DFT (r2SCAN) predicts that LaTa2Ni9 (R-3m) has a La 5d PDOS per atom integrated over occupied states of 2.8, a band center ε_5d − E_F of occupied La states of -2.97 eV, a La 4f PDOS per atom integrated over occupied states of 0.3, a band center ε_4f − E_F of occupied La states of -1.92 eV, a Ta 5d PDOS per atom integrated over occupied states of 4.0 and a band center ε_5d − E_F of occupied Ta states of -3.07 eV.
DFT (r2SCAN) gives AlCuSr (C2/m) a resistivity–mean free path product along the worst axis of 30.7 ×10⁻¹⁶ Ω m².
hybrid DFT (HSE06) gives CsV(C2O4)2·6H2O (C2/m) a largest absolute integrated magnetization in any V atomic sphere of 1.53 Bohr magnetons.
DFT (r2SCAN) gives InBa₂Si (Amm2) a mean Bader basin volume V_Bader of Ba of 33.0 Å^3, a mean Bader basin volume V_Bader of In of 40.5 Å^3 and a mean Bader basin volume V_Bader of Si of 40.7 Å^3.
DFT (r2SCAN) predicts that GaAg₆MgBa₂ (R-3m) has a ratio of absorption cross-section to particle volume for a small sphere suspended in water at wavelengths of 400 to 700 nm of 35 μm²/μm³ and a ratio of absorption cross-section to particle volume for a small sphere suspended in water at wavelengths of 700 to 1350 nm of 5.0 μm²/μm³.
DFT (r2SCAN) gives Pd₂YLaAs₂ (P-3m1) (remark: metallic, and in good metals electrons carry most of the heat) a Pugh ratio (K/G) of 2.46, a speed of longitudinal sound waves of 4.57 km/s, a shear sound velocity of 2.35 km/s, an average sound velocity of 2.63 km/s, a Debye temperature θ_D of 283 K and a minimum lattice contribution to the thermal conductivity of 0.67 W/mK.
DFT (r2SCAN) gives RuY₃ (Cmcm) a CIELAB lightness L* of 77, an a* of 1, a CIE 1976 b* coordinate of -1 and a CIE 1976 a,b chroma of 1.
r²SCAN+rVV10 predicts that KH₇C₃O₃ (C2/m) has a V/N of 9 Å^3/atom. Experiment gives it a volume of 8.87 Å³/atom (173 K, diffraction).
DFT (r2SCAN) predicts that Na3Mg2TaO6 (C2/m) has a Ta quadrupolar coupling constant C_Q (absolute value) of 1010 MHz and a highest zero-field quadrupole resonance frequency of the Ta nuclei of 216 MHz.
DFT (r2SCAN) gives In₄La₉ (I4/m) a 5d-projected local density of states at the Fermi level per eV per lanthanum atom of 1.12, a 4f-projected local density of states at the Fermi level per eV per lanthanum atom of 0.12, a 5s-projected local density of states at the Fermi level per eV per indium atom of 0.028 and a 5p-projected local density of states at the Fermi level per eV per indium atom of 0.43.
DFT (r2SCAN) gives AlIn₂Ca₄ (R-3m) a 3d-projected local density of states at the Fermi level per eV per calcium atom of 0.19, a 5s-projected local density of states at the Fermi level per eV per indium atom of 0.007, a 5p-projected local density of states at the Fermi level per eV per indium atom of 0.59 and a 3p-projected local density of states at the Fermi level per eV per aluminum atom of 0.13.
DFT (r2SCAN) predicts that InAg₂GeS₄ (I-4) has an interband part of Im ε(ω) at a photon energy of 0.5 eV of 0.00, an interband part of Im ε(ω) at a photon energy of 0.75 eV of 0.00, an interband part of Im ε(ω) at a photon energy of 1 eV of 0.00, an interband part of Im ε(ω) at a photon energy of 1.25 eV of 2.2, an interband part of Im ε(ω) at a photon energy of 1.5 eV of 2.5 and an interband part of Im ε(ω) at a photon energy of 2 eV of 2.1.
r²SCAN+rVV10 gives the 119Sn Mössbauer spectrum of KHgSnBr5 (C2/c) a tin isomer shift referenced to SnO₂ or CaSnO₃ of 4.21 mm/s, a Sn Mössbauer ΔE_Q of 0.60 mm/s, a V_zz(Sn) of -7.28 ×10²¹ V/m² and a η_Q(Sn) of 0.09.
r²SCAN+rVV10 predicts that SnY₄Sb₃ (Pm-3m) has a reflection dip wavelength λ_dip of 540 nm and a reflectivity at the dip of 33 %.
DFT (r2SCAN) gives VAg₂CsO₄ (I-42m) a minimum V–O interatomic distance of 1.73 Å, a minimum Ag–O interatomic distance of 2.37 Å and a minimum Cs–O interatomic distance of 2.95 Å.
DFT (r2SCAN) gives tricopper antimonide (Cu₃Sb) (P6₃/mmc) an unscreened Drude plasma energy of 5.15 eV, a lowest of the three principal unscreened plasma energies of 4.99 eV, a lowest plasmon energy of 14.79 eV, a plasmonic quality factor −ε_1/ε_2 at 633 nm of 0.71, a solar absorptance of an opaque sample of 32 % and a T_lum (film thickness 10 nm) of 21 %.
DFT (r2SCAN) predicts that In₆Zr₅Hf (Immm) has a Hf 5d PDOS per atom integrated over occupied states of 3.0, a band center ε_5d − E_F of occupied Hf states of -1.73 eV, a Zr 4d PDOS per atom integrated over occupied states of 3.1, a band center ε_4d − E_F of occupied Zr states of -1.58 eV, an In 5s PDOS per atom integrated over occupied states of 1.0 and a band center ε_5s − E_F of occupied In states of -6.20 eV.
r²SCAN+rVV10 predicts that SnY₂Te₄ (C2/m) has an electron band mass of 0.34 m_e.
DFT (r2SCAN) gives Au₄Pd₃Y (I4/mmm) a V/N of 17 Å^3/atom.
DFT (r2SCAN) predicts that Y₄GeAsS₂ (P2/m) has a V_zz(Ge) of 0.87 ×10²¹ V/m², a η_Q(Ge) of 0.06, a Ge quadrupolar coupling constant C_Q (absolute value) of 4.14 MHz, a highest zero-field quadrupole resonance frequency of the Ge nuclei of 0.690 MHz, a V_zz(As) of 2.08 ×10²¹ V/m² and a η_Q(As) of 0.42.
DFT (r2SCAN) gives Cu₃Er₂KSe₅ (Cmcm) an occupied Se 4p band centre relative to the VBM of -3.28 eV.
r²SCAN+rVV10 predicts that Cs2SrZn2Se4 (C2/m) has a computed VBM–CBM gap of 2.3 eV.
r²SCAN+SOC gives GaScO₃ (P6₃/mmc) a spin-orbit-induced spin splitting in the valence band of 0.00 meV, a valence-band spin-splitting coefficient α of 0.00 eV Å, a spin splitting Δ_CB of 0.00 meV and a SOC-induced spin-splitting parameter α (conduction band) of 0.00 eV Å.
r²SCAN+SOC predicts that ordered Fe₃Ga₀.₅Al₀.₅ (P4/mmm) has a MAE per unit volume of 0.24 MJ/m³, a magnetocrystalline anisotropy energy of 0.024 meV per magnetic atom, a magnetic anisotropy field H_K of 0.34 T, a dimensionless magnetic hardness (κ) of 0.31, a theoretical limit of the magnetic energy product (BH)_max of 381 kJ/m³ and a spin-only magnetisation of 1.74 T.